| compound | symmetry | case | lab value | functional | result |
|---|---|---|---|---|---|
| Sn$_2$SeTe$_3$ | P3m1, #156 | - | - | PBE+D3(BJ) | density 6.572 g/cm³; mean distance to the nearest neighbour 2.970 Å; lattice constant a 4.036 Å; lattice constant c 12.53 Å; mean distance from the Sn site to its 6 nearest neighbours 3.036 Å |
| hcp Cd | P63/mmc | - | density = 8.65 g/cm³ (hexagonal, 298 K), a = 2.979, c = 5.618 Å (HCP) | DFT (PBEsol) | density 8.863 g/cm³; mean distance to the nearest neighbour 2.947 Å; lattice constant a 2.947 Å; lattice constant c 5.602 Å; mean distance from the Cd site to its 12 nearest neighbours 3.112 Å |
| In$_4$N$_3$P | P$\bar{4}$3m, #215 | - | - | r2SCAN meta-GGA | density 6.194 g/cm³; mean distance to the nearest neighbour 2.239 Å; lattice constant a 5.225 Å; mean distance from the In site to its 4 nearest neighbours 2.267 Å |
| Nb2Ir3Co3 | P-4m2 | - | - | DFT (PBEsol) | density 14.77 g/cm³; mean distance to the nearest neighbour 2.628 Å; lattice constant a 3.746 Å; lattice constant c 7.525 Å; mean distance from the Ir site to its 12 nearest neighbours 2.660 Å |
| vacancy-ordered double perovskite Cs$_2$HfI$_6$ | - | biaxial ε$_∥$ = +1%, (110) plane | - | DFT (PBEsol) | density 5.161 g/cm³; mean distance to the nearest neighbour 3.102 Å; shortest distance from Hf to its first shell of neighbours 2.829 Å; longest distance from Hf to its first shell of neighbours 2.833 Å; strain normal to the (110) plane -0.558 % |
| W$_4$S$_5$Se$_3$ | Pm, #6 | 55% unlike-species pairs, Pm ordering | - | PBE+D3(BJ) | density 8.538 g/cm³; mean distance to the nearest neighbour 2.437 Å; lattice constant a 5.534 Å; lattice constant b 3.201 Å; lattice constant c 12.44 Å; β of the conventional cell 90.49 ° |
| Al$_3$PAs$_2$ | Imm2, #44 | - | - | DFT-LDA | density 3.342 g/cm³; mean distance to the nearest neighbour 2.388 Å; lattice constant a 3.946 Å; lattice constant b 11.83 Å; lattice constant c 5.572 Å; mean distance from the Al site to its 4 nearest neighbours 2.415 Å |
| tetragonal LaOF | - | - | a = 4.08, c = 5.798 Å (298 K, powder XRD); LaOF (phase not stated): density = 6.02 g/cm³ | DFT (PBE) | density 5.891 g/cm³; mean distance to the nearest neighbour 2.481 Å; lattice constant a 4.091 Å; lattice constant c 5.858 Å; shortest distance from La to another atom 2.400 Å |
| titanium carbide (TiC) | P6$_3$mc, #186 | - | TiC (cubic, Fm-3m): density = 4.93 g/cm³ (293 K) | DFT (PBEsol) | density 4.576 g/cm³; mean distance to the nearest neighbour 2.025 Å; lattice constant a 3.125 Å; lattice constant c 15.41 Å; mean distance from the Ti site to its 4 nearest neighbours 2.092 Å |
| gallium aluminum nitride (GaAl$_7$N$_8$) | P4/mmm, #123 | - | - | DFT (PBEsol) | density 4.565 g/cm³; mean distance to the nearest neighbour 2.018 Å; lattice constant a 2.877 Å; lattice constant c 16.29 Å; mean distance from the Ga site to its 6 nearest neighbours 2.058 Å |
| lanthanum yttrium lutetium oxide (La$_2$YLuO$_6$) | P3m1, #156 | - | - | DFT (PBE) | density 7.115 g/cm³; mean distance to the nearest neighbour 2.337 Å; lattice constant a 3.794 Å; lattice constant c 11.94 Å; mean distance from the Lu site to its 4 nearest neighbours 2.232 Å |
| aluminum gallium nitride (Al$_3$GaN$_4$) | P3m1, #156 | - | - | DFT (PBEsol) | density 4.013 g/cm³; mean distance to the nearest neighbour 1.902 Å; lattice constant a 3.130 Å; lattice constant c 20.16 Å; mean distance from the Al site to its 4 nearest neighbours 1.899 Å |
| cesium lithium gallium iodide (Cs$_2$LiGaI$_6$) | P4/mmm, #123 | - | - | DFT (PBE) | density 4.365 g/cm³; mean distance to the nearest neighbour 3.100 Å; lattice constant a 5.895 Å; lattice constant c 12.08 Å; mean distance from the Ga site to its 6 nearest neighbours 2.870 Å |
| Re$_4$S$_5$SeTe$_2$ | P3m1, #156 | - | - | rev-vdW-DF2 | density 8.764 g/cm³; mean distance to the nearest neighbour 2.466 Å; lattice constant a 3.255 Å; lattice constant c 25.59 Å; mean distance from the Re site to its 6 nearest neighbours 2.511 Å |
| MgCdZn2O4 | Pm | - | - | DFT (PBE) | density 4.070 g/cm³; mean distance to the nearest neighbour 1.957 Å; lattice constant a 5.250 Å; lattice constant b 3.226 Å; lattice constant c 8.135 Å; β of the conventional cell 101.1 ° |
| lanthanum indium vanadium oxide (LaInV$_2$O$_8$) | I$\bar{4}$m2, #119 | - | - | DFT (PBEsol) | density 4.919 g/cm³; mean distance to the nearest neighbour 1.814 Å; lattice constant a 7.150 Å; lattice constant c 6.387 Å; mean distance from the In site to its 8 nearest neighbours 2.353 Å |
| CsAu3Se2 | P-3m1 | - | a = 6.281 Å (single crystal, single-crystal diffraction) | DFT (PBEsol) | density 8.255 g/cm³; mean distance to the nearest neighbour 2.655 Å; lattice constant a 6.158 Å; lattice constant c 5.402 Å; mean distance from the Se site to its 3 nearest neighbours 2.447 Å |
| CrTaN2 | P4/mmm | spins alternating (100) planes | - | DFT (PBE) | density 10.85 g/cm³; mean distance to the nearest neighbour 2.136 Å |
| SnGe$_2$O$_6$ | P1, #1 | 67% unlike-species pairs, P1 ordering | - | r2SCAN meta-GGA | density 4.519 g/cm³; mean distance to the nearest neighbour 1.769 Å |
| lithium tin nitride (Li$_2$SnN$_2$) | P$\bar{3}$m1, #164 | - | - | DFT (PBE) | density 5.178 g/cm³; mean distance to the nearest neighbour 2.113 Å; lattice constant a 3.291 Å; lattice constant c 5.492 Å; mean distance from the Sn site to its 6 nearest neighbours 2.274 Å |
| GePbCSn | R3m, #160 | - | - | DFT (PBEsol) | density 7.710 g/cm³; mean distance to the nearest neighbour 2.353 Å; lattice constant a 3.461 Å; lattice constant c 25.57 Å; mean distance from the Pb site to its first shell of neighbours 2.377 Å |
| intermetallic TiV$_4$Mo | F$\bar{4}$3m, #216 | ε_[001] = +1.6%, uniaxial | - | DFT (PBEsol) | density 6.827 g/cm³; mean distance to the nearest neighbour 2.586 Å; shortest distance from V to its first shell of neighbours 2.443 Å; longest distance from V to its first shell of neighbours 2.478 Å; mean transverse strain -0.628 % |
| indium scandium oxide (InSc$_3$O$_6$) | R$\bar{3}$, #148 | - | - | DFT (PBEsol) | density 4.827 g/cm³; mean distance to the nearest neighbour 2.066 Å; lattice constant a 5.365 Å; lattice constant c 28.62 Å; mean distance from the Sc site to its 6 nearest neighbours 2.127 Å |
| GeZr$_4$O$_{10}$ | I4/mmm, #139 | - | - | DFT (PBEsol) | density 6.261 g/cm³; mean distance to the nearest neighbour 2.168 Å; lattice constant a 3.551 Å; lattice constant c 25.13 Å; mean distance from the Ge site to its 8 nearest neighbours 2.139 Å |